When CrPdO₂ delafossite is calculated with r2SCAN+rVV10, the elastic constant C33 is 564 GPa, the elastic constant C44 is 46.8 GPa and the elastic constant C66 is 75.2 GPa.

We ran BEEF-vdW on skutterudite Fe₄CeP₁₂ and found that its elastic constant C33 is 339 GPa, its elastic constant C44 is 126 GPa and its elastic constant C66 is 126 GPa.

We ran DFT-PBEsol on trichromium silicide (Cr₃Si) in Pm-3n, #223 and found that its elastic constant C33 is 519 GPa, its elastic constant C44 is 154 GPa and its elastic constant C66 is 154 GPa. Measurements on Cr3Si (Pm-3n) find a C44 of 128.7 GPa (single crystal, ultrasonic wave speeds).

We ran r2SCAN+D3 on chalcopyrite CuGaSe2 in I-42d and found that its elastic constant C33 is 99.9 GPa, its elastic constant C44 is 44.7 GPa and its elastic constant C66 is 45.1 GPa.

When cobalt(II) carbonate (CoCO₃) in R-3c, #167 is calculated with DFT-PBE, the elastic constant C33 is 143 GPa, the elastic constant C44 is 43.2 GPa and the elastic constant C66 is 58.3 GPa.

When zircon-type terbium orthovanadate is calculated with HSEsol, the elastic constant C33 is 351 GPa, the elastic constant C44 is 50.4 GPa and the elastic constant C66 is 17.0 GPa. In the lab, it shows a C66 of 13.1 GPa.

When skutterudite rhodium triarsenide is calculated with MS2, the elastic constant C33 is 251 GPa, the elastic constant C44 is 80.1 GPa and the elastic constant C66 is 80.1 GPa.

When wolframite-type magnesium tungsten oxide in P2/c, #13 is calculated with vdW-DF2, the elastic constant C33 is 262 GPa, the elastic constant C44 is 64.7 GPa and the elastic constant C66 is 31.5 GPa.